DFT-PBEsol gives InIrNbLi (F-43m) a volume of 15.6 Å3/atom.

MACE-MPA-0 (machine-learned potential) gives PtV<sub>3</sub>Hf<sub>2</sub> (R-3m) a Voigt–Reuss–Hill shear modulus of 52.01 GPa, a modulus of elasticity (Hill average) of 141.7 GPa, a C11 of 226.6 GPa, a C12 of 137.1 GPa, a C13 of 138.2 GPa and a C33 of 263.4 GPa.

r2SCAN+D3(BJ) gives Cs<sub>2</sub>GeF<sub>2</sub>Cl<sub>4</sub> (I4/mmm) (at 1 GPa) a static dielectric constant κ of 5.2.

HISS gives AlGa<sub>3</sub>NSb<sub>3</sub> (Pm) a volume of 22.8 Å3/atom.

DFT (r2SCAN) predicts that TiZnCu<sub>2</sub>S<sub>2</sub>Se<sub>2</sub> (Fmm2) has a computed lowest direct bandgap of 0.803 eV.

SCAN gives PtGeSi (F-43m) a volume of 16.5 Å3/atom.

DFT (r2SCAN) predicts that Ag6As2O6SeS (R3) has a lowest zone-center optical phonon frequency (negative if imaginary) of 28.81 cm-1.

DFT (r2SCAN) gives LaRbO<sub>2</sub> (R3m) (same cell size and shape as CsLaO<sub>2</sub>) an average nearest-neighbor distance of 2.616 Å and a ⟨d<sub>NN</sub>⟩ (Rb site, 6-fold coordination) of 3.138 Å.

B1WC predicts that Tl4InP3S3 (Pmm2) has a computed band gap E<sub>g</sub> of 0.82 eV.

HSE06+D3(BJ) gives GaTe (Fmm2) a computed lowest direct bandgap of 1.507 eV. Experiment gives GaTe (P63/mmc) a smallest direct gap of 1.45 eV (film, optical transmission).

r2SCAN+D3(BJ) predicts that ZrS2 (P63mc) (+1% uniaxial strain along [11-20]) has a total energy per atom referenced to zero strain of 0.940 meV/atom and a uniaxial stress (tension positive) of 1.300 GPa.

hybrid DFT (HSE06) predicts that Sc<sub>2</sub>AsTe (R-3m) has a volume of 22.7 Å3/atom.

DFT (r2SCAN) predicts that ordered Mg<sub>0.5</sub>Cd<sub>0.5</sub>S (I-42d) (remark: without LO-TO splitting) has an ω<sub>max</sub>(Γ) of 350 cm-1.

r2SCAN+D3(BJ)-ATM gives KAgTl2O2 (Cm) (remark: without LO-TO splitting) an ω<sub>max</sub>(Γ) of 375 cm-1.

r2SCAN+D4 gives RaO (P6<sub>3</sub>/mmc) a volume of 22.5 Å3/atom.

PET-OMAD-S (machine-learned potential) predicts that CaIrSn (P4/nmm) (at 3 GPa) has a volume of 21.5 Å3/atom.

rVV10 predicts that AsSe<sub>2</sub>S<sub>3</sub>F (P1) has a cell parameter a of 4.213 Å, a cell length b of 4.784 Å, a cell length c of 8.836 Å, a density of 3.429 g/cm^3 and an average nearest-neighbor distance of 2.099 Å.

r2SCAN+SOC predicts that AuNaHPS<sub>4</sub> (P1) has a volume of 23.4 Å3/atom.

r2SCAN+rVV10 gives Bi<sub>2</sub>BaTe<sub>4</sub> (R-3m) (remark: without LO-TO splitting) an ω<sub>max</sub>(Γ) of 142 cm-1.

HISS gives L12 TaIr3 (Pm-3m) (at 4 GPa) a density of states N(E) averaged over approximately E<sub>F</sub> ± 0.2 eV of 0.187 states/eV per atom and an average v<sub>F</sub> of 8.896 10⁵ m/s.

PBEsol+U predicts that ZnCd<sub>3</sub>S<sub>3</sub>Te (R3m) has a volume of 25.3 Å3/atom.

r2SCAN+D3(BJ) gives Li2LuYSe4 (P2/m) an orientationally averaged electronic relative permittivity ε<sub>r</sub>,∞ of 6.049 and a long-wavelength refractive index n<sub>∞</sub> averaged over polarisation directions of 2.459.

HSE06+BSE predicts that Cs2RbKF4 (P2/m) has an electron–hole binding energy of the lowest direct excitonic state of 1.313 eV, a first bright exciton energy E<sub>X</sub> of 6.112 eV and a 589 nm refractive index with excitonic contributions included of 1.576.

hybrid DFT (HSE06) predicts that LuAsO<sub>4</sub> (P4/nbm) has a computed band gap E<sub>g</sub> of 5.41 eV.